First-principles data

Task: estimate the r²SCAN result for pyrite-type PdAs₂.
Answer: Poisson's ratio (Hill average) 0.277, longitudinal speed of sound in a polycrystal 5.142 km/s, transverse speed of sound in a polycrystal 2.854 km/s and elastic Debye temperature 359.3 K

Q: What does r²SCAN give for cubic perovskite CaNbO₃?
A: The Poisson's ratio (Hill average) is 0.340, the longitudinal speed of sound in a polycrystal is 7.802 km/s, the transverse speed of sound in a polycrystal is 3.846 km/s and the elastic Debye temperature is 550.1 K.

Q: What does r²SCAN give for cubic BaSi₂ [P4₁32]?
A: The Poisson's ratio (Hill average) is 0.224, the longitudinal speed of sound in a polycrystal is 5.087 km/s, the transverse speed of sound in a polycrystal is 3.034 km/s and the elastic Debye temperature is 339.9 K.
Measurements on BaSi2 (Pnma) find a longitudinal speed of sound of 4.1 km/s (measured sound velocity) and a Debye temperature of 260 K.

Q: What does LDA give for CsMgF₃ [Pm3̄m]?
A: The Poisson's ratio (Hill average) is 0.262, the longitudinal speed of sound in a polycrystal is 5.526 km/s, the transverse speed of sound in a polycrystal is 3.139 km/s and the elastic Debye temperature is 433.6 K.

Task: estimate the GGA-PBE result for YAlO₃ [Pm3̄m] (same cell size and shape as LaAlO₃).
Answer: Poisson's ratio (Hill average) 0.197, longitudinal speed of sound in a polycrystal 7.630 km/s, transverse speed of sound in a polycrystal 4.685 km/s and elastic Debye temperature 690.5 K
In experiments on unstrained YAlO3 (perovskite structure, Pnma), the longitudinal speed of sound is 8.12 km/s (polycrystal) and the transverse speed of sound is 4.57 km/s (polycrystal).

Task: estimate the GFN1-xTB (tight binding) result for SnGe7 [P-43m].
Answer: Poisson's ratio (Hill average) 0.311, Vickers hardness (empirical estimate) 4.536 GPa, longitudinal speed of sound in a polycrystal 4.602 km/s, transverse speed of sound in a polycrystal 2.410 km/s and elastic Debye temperature 273.9 K

Q: What does GFN1-xTB (tight binding) give for diamond cubic Si [Fd-3m]?
A: The Poisson's ratio (Hill average) is 0.264, the Vickers hardness (empirical estimate) is 7.110 GPa, the longitudinal speed of sound in a polycrystal is 8.319 km/s, the transverse speed of sound in a polycrystal is 4.711 km/s and the elastic Debye temperature is 556.8 K.
Experimentally, it has a Poisson's ratio of 0.22 (polycrystal, polysilicon), a Knoop hardness of 1150 kgf/mm² (cubic, 298 K), a longitudinal speed of sound of 8.4 km/s (298 K), a transverse speed of sound of 5.32 km/s (298 K, quasi-isotropic) and a Debye temperature of 625 K (diamond type).

Task: estimate the r²SCAN result for zinc-blende AlP.
Answer: Poisson's ratio (Hill average) 0.259, Vickers hardness (empirical estimate) 7.870 GPa, longitudinal speed of sound in a polycrystal 8.265 km/s, transverse speed of sound in a polycrystal 4.711 km/s and elastic Debye temperature 569.6 K
When AlP (F-43m) is measured, the Vickers hardness is 9.4 GPa (zincblende) and the Debye temperature is 687 K (300 K).

Task: estimate the LDA result for Bi₂O₃ [Fd3̄m].
Answer: Poisson's ratio (Hill average) 0.321

Q: What does AM05 give for B1 SrS?
A: The Poisson's ratio (Hill average) is 0.228, the longitudinal speed of sound in a polycrystal is 5.090 km/s, the transverse speed of sound in a polycrystal is 3.022 km/s and the elastic Debye temperature is 331.9 K.

Task: estimate the LDA result for WO₃ [Pm3̄m].
Answer: Poisson's ratio (Hill average) 0.278, longitudinal speed of sound in a polycrystal 7.826 km/s, transverse speed of sound in a polycrystal 4.341 km/s and elastic Debye temperature 607.2 K
Measurements on WO3 (phase not stated) find a Debye temperature of 380 K (1 to 55 K, calorimetric, heat capacity).

Task: estimate the LDA result for ZnSe.
Answer: Poisson's ratio (Hill average) 0.309, longitudinal speed of sound in a polycrystal 4.539 km/s, transverse speed of sound in a polycrystal 2.386 km/s and elastic Debye temperature 284.2 K
Measurements on ZnSe (F-43m) find a Poisson's ratio of 0.28 (polycrystal, CVD), a longitudinal speed of sound of 4.58 km/s, a transverse speed of sound of 2.46 km/s and a Debye temperature of 275 K (low-temperature limit).

Q: What does GGA-PBE give for Mg4SnN4 [P-43m]?
A: The Poisson's ratio (Hill average) is 0.261, the longitudinal speed of sound in a polycrystal is 6.938 km/s, the transverse speed of sound in a polycrystal is 3.948 km/s and the elastic Debye temperature is 544.7 K.

Task: estimate the PBE+D3(BJ) result for CdSe [Fm3̄m] (Pnma starting geometry).
Answer: Poisson's ratio (Hill average) 0.304
As measured, CdSe (P63mc) has a Poisson's ratio of 0.37.

Task: estimate the GGA-PBEsol result for Al₄SbP₃ [P4̄3m] (same cell size and shape as Al₄AsP₃).
Answer: Poisson's ratio (Hill average) 0.325, longitudinal speed of sound in a polycrystal 6.877 km/s, transverse speed of sound in a polycrystal 3.503 km/s and elastic Debye temperature 423.3 K

Q: What does r²SCAN+D4 give for BeO [F4̄3m]?
A: The Poisson's ratio (Hill average) is 0.201, the longitudinal speed of sound in a polycrystal is 12.09 km/s, the transverse speed of sound in a polycrystal is 7.393 km/s and the elastic Debye temperature is 1282 K.
In experiments on BeO (P63mc), the Poisson's ratio is 0.26 (ceramic), the longitudinal speed of sound is 12.16 km/s (298 K), the transverse speed of sound is 7280 m/s, or 7.28 km/s (porosity 0.006) and the Debye temperature is 1173 K (approximate).

Task: estimate the r²SCAN result for RbBiO3 [Pm-3m].
Answer: Poisson's ratio (Hill average) 0.192, longitudinal speed of sound in a polycrystal 5.358 km/s, transverse speed of sound in a polycrystal 3.308 km/s and elastic Debye temperature 435.3 K

Task: estimate the r²SCAN result for AgNbO₃ [Fd3̄m].
Answer: Poisson's ratio (Hill average) 0.304, longitudinal speed of sound in a polycrystal 6.044 km/s, transverse speed of sound in a polycrystal 3.205 km/s and elastic Debye temperature 441.2 K

Q: What does GGA-PBE give for Tl2WCl6 [Fm-3m]?
A: The Poisson's ratio (Hill average) is 0.326, the longitudinal speed of sound in a polycrystal is 1.958 km/s, the transverse speed of sound in a polycrystal is 0.994 km/s and the elastic Debye temperature is 108.8 K.

Task: estimate the AM05 result for TiSiO4 [F-43m].
Answer: Poisson's ratio (Hill average) 0.396, longitudinal speed of sound in a polycrystal 8.921 km/s, transverse speed of sound in a polycrystal 3.700 km/s and elastic Debye temperature 453.9 K

Q: What does RPBE give for fcc Cd?
A: The Poisson's ratio (Hill average) is 0.366.
In experiments on Cd (P63/mmc), the Poisson's ratio is 0.3 (polycrystal, 295 K).

Q: What does GGA-PBEsol give for 3C-AlN?
A: The Poisson's ratio (Hill average) is 0.253, the Vickers hardness (empirical estimate) is 17.94 GPa, the longitudinal speed of sound in a polycrystal is 10.51 km/s, the transverse speed of sound in a polycrystal is 6.050 km/s and the elastic Debye temperature is 913.9 K.
As measured, AlN (P63mc) has a Poisson's ratio of 0.25 (ceramic, 298 K), a longitudinal speed of sound of 11.27 km/s, a transverse speed of sound of 6360 m/s and a Debye temperature of 1150 K (298 K). As measured, AlN (hexagonal, P63mc) has a Vickers hardness of 1225 kgf/mm², or 12.01 GPa.

Task: estimate the SCAN result for antiperovskite Rb3AuO [Pm-3m].
Answer: Poisson's ratio (Hill average) 0.265, longitudinal speed of sound in a polycrystal 2.655 km/s, transverse speed of sound in a polycrystal 1.500 km/s and elastic Debye temperature 154.6 K

Q: What does RPBE+D3 give for InB₃N₄ [P4̄3m]?
A: The Poisson's ratio (Hill average) is 0.265, the Vickers hardness (empirical estimate) is 21.99 GPa, the longitudinal speed of sound in a polycrystal is 9.376 km/s, the transverse speed of sound in a polycrystal is 5.300 km/s and the elastic Debye temperature is 872.4 K.